{"compound": "Cr₂Co₅Ni intermetallic", "space_group": "I4/mmm", "method": "HSE06", "calculated band gap [eV]": 0.00}
{"compound": "hcp Au", "method": "GGA-PBEsol", "theoretical density [g/cm3]": 19.22, "⟨d_NN⟩ [Å]": 2.860, "lattice constant a [Å]": 2.860, "length of lattice vector c [Å]": 4.805, "mean Au-site bond distance (CN = 12) [Å]": 2.888, "measured": "a = 2.9, c = 4.88 Å (diffraction); Au (fcc, Fm-3m): density 19.28 g/cm³"}
{"compound": "NaBiS2", "space_group": "R-3m", "system": "started as P-3m1", "method": "GGA-PBEsol", "volume per atom [A^3/atom]": 23.4}
{"compound": "Na₂LiCa₆N₃Se₃", "space_group": "C2/m", "system": "+3% biaxial strain in the (100) plane", "method": "GGA-PBEsol", "energy difference ΔE with respect to the unstrained lattice [meV per atom]": 13.56, "average in-plane normal stress (+ tensile, − compressive) [GPa]": 3.583}
{"compound": "HfSeH₂", "space_group": "R3m", "method": "HSE06", "remark": "doubtful", "average electron effective mass [m₀]": 0.31}
{"compound": "Cu₇Pd₂ intermetallic", "space_group": "P3̄1m", "system": "on the lattice of Ni7Pd2", "method": "GGA-PBEsol", "mean density of states in a window of roughly ±0.2 eV centred on E_F [states/eV per atom]": 0.352}
{"compound": "ordered MgSi₀.₅Ge₀.₅O₃", "space_group": "P1", "system": "+0.75% uniaxial strain along [001]", "method": "r²SCAN", "remark": "doubtful", "hole effective mass m_h* harmonically averaged over directions [m₀]": 1.690}
{"compound": "Pb₂TaO₄ (lead tantalum oxide)", "space_group": "I4/mmm", "method": "r²SCAN", "volume per atom [A^3/atom]": 15.2}